Simulation summary

Calculations on C6H8Al2O4 in P-1 (+2% uniaxial strain along [001]) with r²SCAN+D3(BJ) yield a theoretical lowest direct bandgap of 3.711 eV.
With r2SCAN, we obtain for cubic LiBr in Pm-3m a theoretical lowest direct bandgap of 4.404 eV. In experiments on LiBr (rock salt, Fm-3m), the band gap is 7.6 eV (mostly low-temperature values).
Calculations on rhombohedral Ti₂PtNiSi₂ in R3m with HSE06 yield a theoretical lowest direct bandgap of 1.773 eV.
With HLE17, we obtain for tetragonal AgAlGeO₄ in I-4 ((001) in-plane biaxial strain of -1.2%) a theoretical lowest direct bandgap of 1.790 eV.
Calculations on C3H12GaN in R3m (at 4 GPa) with r²SCAN+D4 yield a theoretical lowest direct bandgap of 6.118 eV.
With HSE06, we obtain for trigonal Mg₃Hg₅S₇Se in P3m1 a theoretical lowest direct bandgap of 0.572 eV.
Calculations on trigonal PbTeWO₆ in P3 with PBEsol yield a theoretical lowest direct bandgap of 2.624 eV.
Calculations on Ba2TlPCl2 in P-6m2 (+3% biaxial strain in the (0001) plane) with r2SCAN yield a theoretical lowest direct bandgap of 0.686 eV.
Calculations on delta-VPO₅ (uniaxial strain ε = +1% along [001]) with HSE06 yield a theoretical lowest direct bandgap of 3.405 eV and a directional harmonic mean hole mass ⟨1/mh*⟩⁻¹ of 4.581 m0.
Calculations on tetragonal BSb in P4₂/mnm (under +1.2% shear between [110] and [001]) with r2SCAN yield a theoretical lowest direct bandgap of 0.900 eV.
With M06-SX, we obtain for Ag3NO3Se in R3c (+1.5% uniaxial strain along [1-100], other dimensions held) a theoretical lowest direct bandgap of 2.370 eV.
Calculations on monoclinic Cu₄Sb₄Se₃STe₄ in Pm with rev-vdW-DF2 yield a theoretical lowest direct bandgap of 0.283 eV.
Calculations on hexagonal Ba₉Te₂SeC₉ in P-62m with HSE06 yield a theoretical lowest direct bandgap of 1.640 eV.
With DD-PBE0, we obtain for orthorhombic KCa₂BiO₅ in Immm a theoretical lowest direct bandgap of 4.001 eV.
Calculations on trigonal CaCd₂P₂ in P-3m1 with PBE0@PBE yield a theoretical lowest direct bandgap of 2.338 eV. In experiments on it, the band gap is 1.58 eV (powder, photoluminescence).
With M06-HF, we obtain for triclinic C₁₈H₁₀F₃NO₆S₄ in P-1 (at 2 gigapascals) a theoretical lowest direct bandgap of 6.708 eV.
With HSE06+D3(BJ), we obtain for orthorhombic C₂N₂S₂Se in Pnma (at 1 gigapascals) a theoretical lowest direct bandgap of 3.471 eV and a directional harmonic mean hole mass ⟨1/mh*⟩⁻¹ of 1.815 m0.
With HSE06, we obtain for ilmenite AgSbO3 in R-3 a theoretical lowest direct bandgap of 1.787 eV. As measured, AgSbO3 (Fd-3m) has a band gap of 2.3 eV (powder, spectroscopic ellipsometry).
With HSE06, we obtain for tetragonal AgInTe₂ in I-42d (at 4 gigapascals) a theoretical lowest direct bandgap of 1.184 eV. Experimentally, AgInTe2 (I-42d) at ambient pressure has a smallest direct gap of 1.12 eV (300 K, absorption).
With HSE06+D3, we obtain for trigonal PoBiBr in P3m1 (uniaxial strain ε = +1% along [11-20]) a theoretical lowest direct bandgap of 1.217 eV, a median of the energy distribution of optical transitions of 3.862 eV, an E_strained − E_unstrained of -0.350 meV atom⁻¹ and a longitudinal stress in uniaxial tension (+) or compression (−) of 0.402 GPa.
With r2SCAN, we obtain for rhombohedral Hg₃Be₂S₅ in R3m (-3% [0001] uniaxial strain, lateral dimensions fixed) a theoretical lowest direct bandgap of 0.642 eV.
With PBE0-1/3, we obtain for orthorhombic GeS (under +1.8% shear between [010] and [001]) a theoretical lowest direct bandgap of 3.002 eV and a median of the energy distribution of optical transitions of 6.324 eV. In the lab, unstrained GeS (Pnma) shows a smallest direct gap of 1.7 eV (single crystal, 20 K, photoreflectance).
Calculations on hexagonal RbBeSb in P6₃/mmc with HSE06 yield a theoretical lowest direct bandgap of 1.412 eV, an arithmetic mean of the Voigt and Reuss shear moduli of 23.65 GPa, an E_VRH of 56.98 GPa, an elastic modulus C11 of 92.07 GPa, an elastic modulus C12 of 22.18 GPa and an elastic modulus C13 of 6.79 GPa.
Calculations on hexagonal N in P6₃/mmc with MVS yield a theoretical lowest direct bandgap of 7.890 eV. Experimentally, N2 (Pa-3) has an optical gap of 8.5 eV (film, 6 K, VUV absorption).